Calculated properties

Within MACE-MPA-0 (machine-learned potential), monoclinic MoCr2WTi2 (C2/m, monoclinic) is found to have a min. optical phonon freq. at Γ (imag. as negative) of 119.5 1/cm.
monoclinic ScSbS2 (C2/c, monoclinic) was studied in r²SCAN, where its theoretical band gap Eg equals 0.00 eV.
orthorhombic C2H6I5SeTa (Cmc21, orthorhombic) was studied in rVV10 (remark: doubtful), where its reciprocal of the direction-averaged inverse hole effective mass equals 1.450 mₑ.
rhombohedral Sn2MnMgO6 (R3, rhombohedral) was studied in r²SCAN, where its average volume per atom equals 11.6 A^3/atom.
HfZr2Ge2 (P3m1) was studied in PBEsol, where its electronic density of states near the Fermi level (within about 0.2 eV) equals 0.554 states/eV per atom.
Within PBEsol, tetragonal Cd2Au2La (I4/mmm, tetragonal) is found to have a min. optical phonon freq. at Γ (imag. as negative) of 54.84 1/cm.
Within PBEsol, cubic AlIrMnNb (F-43m, cubic) is found to have an electronic density of states near the Fermi level (within about 0.2 eV) of 0.122 states/eV per atom, a Hill-averaged shear modulus GH of 116.2 GPa, a modulus of elasticity (Hill average) of 301.0 GPa, an elastic stiffness c11 of 399.6 GPa, an elastic stiffness c12 of 167.6 GPa and an elastic stiffness c44 of 116.3 GPa.
tetragonal SnCo4Fe3 (P4/mmm, tetragonal) was studied in LDA (VWN), where its net magnetic moment μ equals 1.74 μ_B/atom.
Hf3TiC2S2 (P-3m1) (+1.2% biaxial strain in the (0001) plane) was studied in r²SCAN, where its average volume per atom equals 14.5 A^3/atom.
Within SevenNet-l3i5 (machine-learned potential), Pd8Ag (I4/mmm) (+1.2% biaxial strain in the (001) plane) is found to have a strain energy of 1.556 meV/atom and an avg. in-plane stress (+ = tension) of 1.280 GPa.
Within PBEsol, tetragonal Sn2CuAg2 (I4/mmm, tetragonal) is found to have an electronic density of states near the Fermi level (within about 0.2 eV) of 0.334 states/eV per atom.
tetragonal CSe2 (P42/mnm, tetragonal) (pressure: 1.5 GPa) was studied in HSE06+D3, where its theoretical minimum direct band gap equals 2.682 eV.
Within SevenNet-0 (machine-learned potential), tetragonal Cu3IrMg4 (P4/mmm, tetragonal) is found to have a min. optical phonon freq. at Γ (imag. as negative) of 42.19 1/cm.
Within HSE06, trigonal MgSr2Se3 (P-3m1, trigonal) is found to have an average volume per atom of 27.0 A^3/atom.
trigonal WZr2Hf3N6 (P3m1, trigonal) was studied in SOGGA11, where its formation energy from the elements equals -1.46 eV per atom.
Within HSE06, trigonal Ga8P4As3Sb (P3m1, trigonal) (under uniaxial strain of +2% in the [11-20] direction, other dimensions fixed) is found to have a theoretical minimum direct band gap of 0.211 eV.
Within PET-OMat-S (machine-learned potential), orthorhombic Pd4Pt2Cu2Mn (Imm2, orthorhombic) (remark: without LO-TO splitting) is found to have a highest optical phonon frequency at Γ of 215 1/cm.
rhombohedral B7N5P2 (R3m, rhombohedral) was studied in AM05, where its theoretical band gap Eg equals 0.00 eV.
Within PBEsol, tetragonal ordered Hg0.2Mg0.8O (I4/mmm, tetragonal) is found to have an electronic density of states near the Fermi level (within about 0.2 eV) of 0.045 states/eV per atom.
Within PBEsol, SrCl2 (Pnnm) (on the lattice of CaCl2) (remark: without LO-TO splitting) is found to have a highest optical phonon frequency at Γ of 260 1/cm.
Within r²SCAN, monoclinic ZrO2 (P21/c, monoclinic) is found to have a theoretical band gap Eg of 4.13 eV. When it is measured, the band gap is 5.5 eV.
orthorhombic Sn7Fe2La3 (Cmmm, orthorhombic) was studied in PBEsol, where its electronic density of states near the Fermi level (within about 0.4 eV) equals 0.742 states/eV per atom, its spin polarization near the Fermi level equals -19.42 % and its largest atomic spin magnetic moment equals 1.107 Bohr magnetons.
rhombohedral Pd3IrY2 (R-3m, rhombohedral) was studied in r²SCAN+rVV10, where its average volume per atom equals 18.2 A^3/atom.
Within PBEsol, rhombohedral PbGe3 (R3m, rhombohedral) is found to have an electronic density of states near the Fermi level (within about 0.2 eV) of 0.131 states/eV per atom.